First-principles data

When MoN [P63/mmc] (-1.2% biaxial strain in the (10-10) plane) is calculated with PET-OMAD-S (machine-learned potential), the volume is 10 Å³/atom. Measurements on unstrained MoN (P63mc) find a volume of 10.01 Å³/atom (diffraction).

When Sr2HgO2Br2 [C2/m] is calculated with LDA, the energy of formation is -2.3 eV/atom.

We ran MACE-MPA-0 (machine-learned potential) on Co4HfGa3 [Im-3m] and found that its energy of formation is -0.3 eV/atom.

We ran PET-OMat-S+D3(BJ) (machine-learned potential) on rhombohedral Cd3Mg2S4Te [R3m, No. 160] and found that its energy of formation is -0.9 eV/atom.

We ran HSE03 on C11b Ti2Pd (remark: without LO-TO splitting) and found that its top optical phonon is 327 cm-1.

We ran r2SCAN on cubic Hf2IrRh [Fm-3m, No. 225] and found that its energy of formation is -0.9 eV/atom.

We ran PET-OMat-S (machine-learned potential) on Nd2PtCu [Amm2] and found that its lowest optical phonon at the zone centre (negative if imaginary) is 83.92 cm⁻¹.

When L12 MnNi3 [Pm-3m] (+2% uniaxial strain along [001], other dimensions held) is calculated with HISS (remark: doubtful: the run may have ended in a false, metastable or unconverged electronic or spin state; without LO-TO splitting), the top optical phonon is 293 cm-1.

We ran PBEsol on WMoSi2C4 [P3m1] (-1% uniaxial strain along [0001]) (remark: without LO-TO splitting) and found that its top optical phonon is 828 cm-1.

When LaCuSnS3 [P21/m] (+1% biaxial strain in the (001) plane) is calculated with PBEsol, the lattice constant a is 4.075 Å, the lattice constant b is 10.88 Å, the lattice constant c is 6.535 Å, the density is 5.027 g/cm³, the mean distance to the nearest neighbour is 2.465 Å and the shortest distance from Cu to its first shell of neighbours is 2.309 Å.

We ran LDA on Z-phase TaCrN [P4/nmm] (-1.5% biaxial strain in the (001) plane) and found that its calculated band gap is 0.0 eV.

We ran r2SCAN on tetragonal perovskite SrHfO3 ((110)-plane biaxial strain: +1.5%, cell clamped out of plane) and found that its lowest optical phonon at the zone centre (negative if imaginary) is -68.14 cm⁻¹, its mean electronic relative permittivity is 4.078 and its long-wavelength refractive index (mean over directions) is 2.019.

We ran HSE06 on orthorhombic Hf2VIrO8 [Cmm2, No. 35] and found that its calculated smallest direct gap is 1.163 eV.

When monoclinic HfPtS3Se [Cm, No. 8] is calculated with rVV10 (remark: doubtful: it relaxed to a cell whose proportions differ from the given one's by over 8%), the lowest optical phonon at the zone centre (negative if imaginary) is 25.18 cm⁻¹.

We ran TPSS on HfMo5 [P4/mmm] and found that its volume is 16 Å³/atom.

When 2H-WSe2 (+5.4% shear deformation between [11-20] and [0001]) is calculated with mTASK, the calculated smallest direct gap is 1.705 eV. As measured, WSe2 (P63/mmc) has a smallest direct gap of 1.69 eV (as the energy of the A exciton, extrapolated to 0 K, by reflectance contrast spectroscopy, on a flake 20 nm thick).

We ran PET-OMat-S (machine-learned potential) on orthorhombic Ti4Ru3Cu [Pmmm, No. 47] and found that its shear modulus (Hill average) is 70.79 GPa, its Young's modulus (Hill average) is 187.9 GPa, its Poisson's ratio (Hill average) is 0.327, its longitudinal speed of sound in a polycrystal is 5.889 km/s, its transverse speed of sound in a polycrystal is 2.987 km/s and its elastic Debye temperature is 407.8 K.

We ran PBEsol on orthorhombic Ba4Zn4SiGePb2 [Imm2, No. 44] and found that its energy of formation is -0.4 eV/atom.

We ran PBEsol on ZrTiSi [Fmmm] and found that its lowest optical phonon at the zone centre (negative if imaginary) is 150.3 cm⁻¹, its electron-phonon coupling constant λ is 0.253 and its electrons' mean free path at 300 K is 6.336 nm.

We ran PET-MAD-S 1.6 (machine-learned potential) on BaSrZn2SiSn [P3m1] and found that its bulk modulus is 46 GPa.

When MgBi2O6 [P-31m] is calculated with r2SCAN, the density is 7.714 g/cm³, the mean distance to the nearest neighbour is 2.124 Å, the lattice constant a is 5.451 Å, the lattice constant c is 4.503 Å and the mean distance from the Bi site to its 6 nearest neighbours is 2.118 Å.

When orthorhombic InGaPSb [Pmm2, No. 25] (under uniaxial strain of -1.5% in the [100] direction) is calculated with HSE06, the lattice constant a is 4.163 Å, the lattice constant b is 4.253 Å, the lattice constant c is 12.15 Å, the density is 5.206 g/cm³, the mean distance to the nearest neighbour is 2.559 Å and the shortest distance from Sb to its first shell of neighbours is 2.626 Å.

We ran LDA on monoclinic Be2SnGeP2As2 [C2, No. 5] and found that its hole mass (harmonic mean over directions) is 0.191 m_e, its shear modulus (Hill average) is 53.12 GPa, its Young's modulus (Hill average) is 130.7 GPa, its highest zone-centre vibration of the computed cell is 597.0 cm⁻¹, its Poisson's ratio (Hill average) is 0.230 and its longitudinal speed of sound in a polycrystal is 5.776 km/s.

When monoclinic Cs4AuCuAs2 [C2/m, No. 12] (under 4 GPa pressure) is calculated with r2SCAN (remark: doubtful), the static permittivity is 11.